Task: estimate the HSE result for a sheet of PbBi2Te4 (R3m) (1 layer) (remark: doubtful: the step to a band edge, which was taken from another method's bands, may not hold here).
Answer: calculated min. direct gap 0.387 eV

Q: What does HSE06@PBE give for a (100) film of HfO2 (about 9 Å thick)?
A: The calculated min. direct gap is 4.953 eV.

Q: What does LDA give for a (001)-oriented tetragonal InScN2 surface (I4_1/amd) (9.1 Å thick film)?
A: The calculated min. direct gap is 0.849 eV.

Q: What does PBE0@PBE give for GaAlO3 (R-3)?
A: The calculated min. direct gap is 6.696 eV.
Experimentally, GaAlO3 (alloy, R-3c) has a band gap of 6.45 eV (film, XPS energy-loss onset).

Q: What does rVV10 give for GeBi2Te4 (R-3m)?
A: The calculated min. direct gap is 0.489 eV.
In experiments on GeBi2Te4 (R-3m), the band gap is 0.2 eV (0 K).

Task: estimate the HSE result for the (11-20) surface of Pb3S2Se (P-3m1) (4.2 Å film).
Answer: calculated min. direct gap 2.503 eV

Task: estimate the LDA result for a two-dimensional (2D) nanosheet of rhombohedral GaInSeTe (R3m) (thickness 1 layer).
Answer: calculated min. direct gap 0.331 eV

Q: What does HSE06@PBE give for a two-dimensional (2D) nanosheet of epsilon-InSe (layer count 3)?
A: The calculated min. direct gap is 1.367 eV.
As measured, InSe (P-6m2) has an optical gap of 1.9 eV (film, 2 layers, 300 K, photoluminescence).

Task: estimate the revPBE result for rhombohedral Zn2STe (R3m).
Answer: calculated min. direct gap 0.471 eV

Q: What does LDA give for a two-dimensional (2D) nanosheet of 4H-SnS2 (layer count 5)?
A: The calculated min. direct gap is 1.362 eV.
In experiments on bulk SnS2 (CdI2 type (C6), P-3m1), the smallest direct gap is 2.88 eV (direct transition, optical absorption).

Q: What does GGA-PBE give for a (10-10) thin film of CdTe (around 12 angstroms thick, outermost tellurium swapped out for selenium)?
A: The calculated min. direct gap is 1.287 eV.

Q: What does HSE give for a (010)-oriented monoclinic LuLaNa2S4 surface (C2/m) (10.1 Å thick film)?
A: The calculated min. direct gap is 3.019 eV.

Q: What does SCAN give for monoclinic SnGeS2Se2 (Pm)?
A: The calculated min. direct gap is 0.662 eV.

Task: estimate the HSE06@PBE result for a two-dimensional (2D) nanosheet of trigonal In2SeS (P3m1) (layer count 3).
Answer: calculated min. direct gap 1.588 eV

Q: What does GGA-PBE give for a (010)-oriented monoclinic AlGa3As4 surface (Cm) (6.1 Å thick film)?
A: The calculated min. direct gap is 0.927 eV.
Measurements on Ga0.75Al0.25As (alloy, F-43m) find a band gap of 1.81 eV (film, 300 K, direct, reflectivity).

Q: What does GGA-PBE give for a (001)-oriented cubic BiNaSe2 surface (Fd-3m) (9.1 Å thick film)?
A: The calculated min. direct gap is 1.557 eV.

Q: What does GGA-PBEsol give for the (11-20) surface of ZnSnCTe (R3m) (3.8 Å film)?
A: The calculated min. direct gap is 0.808 eV.

Q: What does HSE06@PBE give for a (110)-oriented rock-salt RbH surface (4.2 Å thick film)?
A: The calculated min. direct gap is 3.597 eV.
Experiment gives bulk RbH (Fm-3m) an optical gap of 4.91 eV (at an unstated temperature, by optical transmission).

Task: estimate the HSE06@PBE result for β-Si3N4 (P6_3/m).
Answer: calculated min. direct gap 5.953 eV
As measured, Si3N4 (γ, spinel, Fd-3m) has a band gap of 5.05 eV (direct).

Q: What does PBEsol+D3(BJ) give for zinc-blende GaAs (F-43m)?
A: The calculated min. direct gap is 0.314 eV.
Measurements on it find a band gap of 1.43 eV (zincblende).

Q: What does LDA give for a sheet of GeSb2SeTe3 (R3m) (1 layer)?
A: The calculated min. direct gap is 0.751 eV.

Q: What does HSE give for the (100) surface of ZrS2 (Pca21) (9.6 Å film)?
A: The calculated min. direct gap is 2.230 eV.

Task: estimate the GGA-PBEsol result for cubic NiTiSi (F-43m).
Answer: calculated min. direct gap 1.256 eV

Q: What does revPBE+D3(BJ) give for a (010)-oriented monoclinic RbBSe3 surface (P2_1/c) (18.4 Å thick film)?
A: The calculated min. direct gap is 1.781 eV.